Computed values

Ba2Yb(BO3)2 (#12) / r2SCAN / density: 6.11 g/cm³ / energy above competing phases: -34 meV/atom / cohesive energy: 6.29 eV/atom / states at Fermi level: 0.07 per eV per atom
grumiplucite (Bi2HgS4) / r2SCAN / energy of formation: -0.4 eV/atom
Sr2BiTaO6 (R3) / DD-r²SCANH with spin-orbit coupling / excess of the least direct gap over the band gap by DD-r2SCANH: 0.07 eV
Li5Fe2O7 (#2) / r²SCAN+U / volume: 8 Å³/atom
BaTi(BO3)2 (#176) / r²SCAN+rVV10 / net moment: 0.0 μB/atom
LiPd3NbTe4 (#215) / PBE / volume: 27 Å³/atom
LaInBr4 (Pmc21) / optB86b-vdW / calculated band gap: 1.9 eV
Be3Al2C3 (P63mc) / PBE / calculated band gap: 1.4 eV
rhombohedral perovskite LaAlO3 / HSE06 / volume: 11 Å³/atom; vs experimental value: volume = 11.05 Å³/atom (diffraction)
YFe4Al8 (#139) / r2SCAN / largest atomic moment: 2.00 μB / magnetisation: 0.43 T / size of the spin polarisation at Fermi level: 45 % / lead of parallel spins over the best other order: 6 meV per magnetic atom
BeSiO3 (Aem2) / HSE06 / static permittivity: 5
α-CsCrCl3 (#194) / PBE / largest atomic moment: 3.39 μB / magnetisation: 0.00 T / lead of parallel spins over the best other order: -28 meV per magnetic atom; vs experimental value: CsCrCl3 (phase not stated): ordered moment = 3.2 μB (for Cr, neutron diffraction)